DFT results

CoAgAl in P3m1, No. 156, (0001) in-plane biaxial strain of +1.6% by r2SCAN → mean density of states in a window of roughly ±0.2 eV centred on E_F 0.408 states/eV per atom, mean Fermi velocity ⟨v_F⟩ 4.993 10⁵ m/s, spin polarization near E_F -10.64 %, largest local spin magnetic moment μ_spin 1.669 μ_B, energy relative to the unstrained structure 5.941 meV per atom, avg. in-plane stress (+ = tension) 3.898 GPa
CrNiO2 in P3m1 by SevenNet-0 (machine-learned potential) → cell volume per atom 9.7 Å^3/atom
Ru4BiP in P4mm, No. 99 by r2SCAN → formation enthalpy 0.21 eV per atom
wurtzite ZnS by LDA → bulk modulus B 87 GPa; vs observed: bulk modulus 80 GPa (energy-dispersive x-ray diffraction in a diamond anvil cell)
LaTi3Si4 in Pm, No. 6, (010) in-plane biaxial strain of -1.2% by r2SCAN → mean density of states in a window of roughly ±0.2 eV centred on E_F 0.550 states/eV per atom, energy relative to the unstrained structure 3.447 meV per atom, avg. in-plane stress (+ = tension) -2.356 GPa
Mg2TiGeO6 in R3, -0.8% biaxial strain in the (0001) plane by MACE-MPA-0 (machine-learned potential) → energy relative to the unstrained structure 1.644 meV per atom, avg. in-plane stress (+ = tension) -3.200 GPa
LaPd5 in P6/mmm, on the lattice of LaCo5 by PBE → mean density of states in a window of roughly ±0.2 eV centred on E_F 0.596 states/eV per atom
ordered TiTa0.5Nb0.5W2 in P2/m, No. 10, +0.75% strain applied along the [100] axis by PET-OMat-S (machine-learned potential) → energy relative to the unstrained structure 0.438 meV per atom, uniaxial stress (tension positive) 1.105 GPa
Ti3Hf5C4 in P3m1 by PBEsol → mean density of states in a window of roughly ±0.4 eV centred on E_F 0.607 states/eV per atom
beta-Fe2PO5 in I41/amd by PET-OMat-S (machine-learned potential) → cell volume per atom 11.5 Å^3/atom; vs observed: volume 11.13 Å³/atom (17 K, diffraction)
Ca2HfPbO6 in P4/mmm, No. 123, lattice fixed to that of Ca2TiPbO6 by PBEsol → average distance from each atom to its closest neighbor 2.163 angstrom, mean distance between the hafnium site and the 6 closest atoms 2.001 angstrom
beta-tin-type InSb in I-4m2, No. 119, (001) in-plane biaxial strain of +0.8% by r2SCAN → mean density of states in a window of roughly ±0.2 eV centred on E_F 0.395 states/eV per atom, mean Fermi velocity ⟨v_F⟩ 12.37 10⁵ m/s, avg. in-plane stress (+ = tension) 0.991 GPa